Calculated properties

With LDA, we obtain for YRu2Si2 (space group I4/mmm, No. 139) a DOS near EF (about ±0.2 eV) of 0.504 states/eV per atom.
With PBEsol on HSE06 bands + spin-orbit coupling, we obtain for ordered Mg0.5Zn0.5O (space group P-6m2, No. 187) (+2% [1-100] uniaxial strain) an isotropic average of the electron mobility at T = 300 K of 236.8 cm2/V·s, a μe along the stress axis at 300 K of 250.1 cm2/V·s and an average electron mobility perpendicular to the stress at 300 K of 230.1 cm2/V·s.
Calculations on HfGeO4 (space group Cmmm) with PBEsol yield a static relative permittivity of 20.4.
Calculations on MgAuSn (space group P63mc) with r²SCAN yield a heat of formation of -0.34 eV atom⁻¹.
Calculations on Pb2CdTe3 (space group P-3m1, No. 164) with LDA yield a heat of formation of -0.31 eV atom⁻¹.
With PET-OMAD-S (machine-learned potential), we obtain for scheelite-type NaO4Re an elastic stiffness coefficient c44 of 12.64 GPa, a Voigt-Reuss-Hill Poisson ratio ν_VRH of 0.302, a vL (polycrystal) of 2.869 km/s, a polycrystalline transverse sound velocity of 1.528 km/s and a Debye temperature derived from elastic moduli of 210.9 K.
With PBE, we obtain for rock-salt niobium carbide (space group Fm-3m, No. 225) ((001) plane strained biaxially by +1%) a DOS near EF (about ±0.2 eV) of 0.378 states/eV per atom, a Fermi velocity averaged over the Fermi surface of 7.921 10⁵ m/s, a polarization-averaged intraband plasma energy of 7.333 eV, a basal-plane Drude plasma energy ħω_p of 7.329 eV, a bare c-axis plasma frequency ωp,c of 7.343 eV and a product of resistivity and electron mean free path, averaged over directions of 7.304 10⁻¹⁶ Ω m².
Calculations on CrB-type CaSi (space group Cmcm) with revTPSS (remark: doubtful) yield a Fermi velocity averaged over the Fermi surface of 3.535 10⁵ m/s.
Calculations on PbBe2P2 (space group P-3m1, No. 164) with PET-MAD-S 1.6 (machine-learned potential) yield a volume per atom of 17.1 Å3/atom.
With r²SCAN, we obtain for Hf2TiCN2 (space group P3m1, No. 156) a B0 of 257 GPa.
Calculations on ordered ZnS0.5Se0.5 (space group P-4m2, No. 115) ((001) plane strained biaxially by +4.5%) with r²SCAN+D3(BJ) yield a ΔE vs. the undeformed cell of 20.93 meV per atom and a mean biaxial stress (tension positive) of 3.491 GPa.
With PET-OMAD-S (machine-learned potential), we obtain for OsO2 (osmium dioxide) (space group P4_2/mnm, No. 136) (pressure: 5 GPa) a B0 of 308 GPa.
When YTaO4 (P2/c) is measured, the volume is 12.22 Å³/atom (diffraction). With PBEsol, we obtain for YTaO4 (yttrium tantalate) (space group I-4m2, No. 119) a volume per atom of 14.6 Å3/atom.
With PET-OMAD-S (machine-learned potential), we obtain for AuCu3-type ScIn3 (space group Pm-3m) (remark: without LO-TO splitting) a maximum zone-center phonon frequency (no LO-TO splitting) of 185 1/cm.
Calculations on SbGa3P4 (space group I-42m, No. 121) with PBEsol yield a lowest zone-centre optic mode frequency (negative when imaginary) of 42.53 1/cm.
Calculations on SrAlGeH (space group P3m1) with PBE yield a volume per atom of 19.8 Å3/atom.